Calculated properties

vdW-DF3-opt2 predicts that the (101) surface of Ba2La4As3N2 [I4/mmm] (14.3 Å film) has a density of states within about 0.2 eV of the Fermi level of 0.340 states/eV per atom.

rev-vdW-DF2 gives the (111) surface of MoZn3 [Pm-3m] (4.4 Å film) (remark: doubtful: it includes the strain energy of another functional's geometry) a surface energy of 1.77 J/m2.

DFT-PBEsol predicts that a neutral germanium antisite on the aluminum site (4-fold site) in Al4AgLaGe2 [R-3m, #166] (supercell size: 32 atoms, reference: pure elements) has a defect formation energy of 0.83 eV.

WC predicts that Ga3Pt4MgSr2 [P-4m2, #115] has a density of states within about 0.4 eV of the Fermi level of 0.455 states/eV per atom.

PET-MAD-S 1.6 (machine-learned potential) predicts that Ir2V6TiZr3 [R3m, #160] has a transverse speed of sound in a polycrystal of 2.509 km/s and an elastic Debye temperature of 330.5 K.

DFT-HSE06 predicts that arsenic substituting for phosphorus in a sheet of AlNaP2Se6 (x_As = 25%) has a calculated widest gap near the Fermi level of 2.897 eV and a calculated gap between filled and empty levels of 2.897 eV.

HSEsol predicts that manganese substituting for magnesium in Zn4Y3Mg [R-3m, #166] (1 of 4 replaced) has a density of states within about 0.4 eV of the Fermi level of 0.491 states/eV per atom, a spin polarisation near the Fermi level of -0.66 %, a net spin moment of the cell of 4.468 μB and a largest spin moment on one atom of 4.638 μB.

r2SCAN+rVV10 gives CoZrSi [P21/m, #11] (remark: doubtful: the average over energy may be far from the value at the Fermi level itself, and can even change the other way) a density of states within about 0.4 eV of the Fermi level of 0.645 states/eV per atom.

DFT-r2SCAN predicts that ruthenium substituting for germanium in Fe3Ge [Pm-3m, #221] (1 of 8 replaced) has a density of states within about 0.4 eV of the Fermi level of 0.576 states/eV per atom, a spin polarisation near the Fermi level of -20.13 % and a largest spin moment on one atom of 2.752 μB.

r2SCAN+rVV10 predicts that a neutral Sc-on-Al antisite (site 1 of 2) in Sc3In3Al2N8 [P3m1] (32-atom cell, from the pure elements) has a defect formation energy of -0.55 eV.

DFT-r2SCAN gives ZnAl3Mn4 [I4/mmm, #139] a net moment of 1.45 μB/atom.

r2SCAN+D3(BJ) predicts that Pb3In4GeTe4 [Pm, #6] (remark: doubtful: the cell and its end members may not have kept one structure) has an energy of mixing from InGeTe and InPbTe in the R-3m structure of 0.476 meV/atom.

HISS predicts that CuPd [R-3m, #166] has a calculated band gap of 0.00 eV. As measured, CuPd (Pm-3m) has a band gap of 0 eV (metallic, no gap).

DFT-r2SCAN predicts that PtB (100) [I4/mmm, #139] (3.8 Å thin film) has a work function of 5.11 eV.

DFT-PBEsol gives Ni6YGe6 (10-11) [P6/mmm, #191] (3.8 Å thin film) a density of states within about 0.2 eV of the Fermi level of 0.666 states/eV per atom.

DFT-r2SCAN gives SnGa3Co2 [Fmm2, #42] a mean distance from Ga to its 15 nearest neighbours of 3.027 Å.

LDA+U gives a neutral vacancy on the tantalum sublattice in WV3Ta2 [R-3m, #166] (supercell size: 24 atoms) a density of states within about 0.4 eV of the Fermi level of 1.018 states/eV per atom.

DFT-HSE06 predicts that the (110) surface of Zr3RhN [Cmcm] (6.2 Å film) has a work function of 2.97 eV.

DFT-r2SCAN predicts that W4Ta2Ti (001) [C2/m, #12] (14.2 Å thin film) has a work function of 4.05 eV.

DFT-PBEsol gives Si substituting for Fe (site 1 of 2) in Fe3O4 [Cmcm] (1 in 18) (remark: not the ground state; doubtful: the cells may differ in a second way, such as a distortion that only some of them made, so their differences needn't come from the stated change) a density of states within about 0.4 eV of the Fermi level of 0.785 states/eV per atom and a spin polarisation near the Fermi level of -62.81 %.

DFT-PBEsol gives CoIr3 (11-20) [P-6m2, #187] (5.4 Å thin film) a density of states within about 0.2 eV of the Fermi level of 1.516 states/eV per atom, a spin polarisation near the Fermi level of -10.81 % and a largest spin moment on one atom of 1.865 μB.

DFT-r2SCAN predicts that the (001) surface of YIrO4 [P21/c] (7.2 Å film) has a mean distance to the nearest neighbour of 1.967 Å, a distance between the film's outermost nuclei of 6.305 Å and a shortest distance between two atoms of 1.836 Å.

DFT-HSE06 gives ZrCs2Cl4Br2 [C2/m, #12] a calculated band gap of 4.51 eV.

MACE-MPA-0 (machine-learned potential) predicts that Cu6PdPt5 [P2/m, #10] has an energy of formation of -0.14 eV/atom.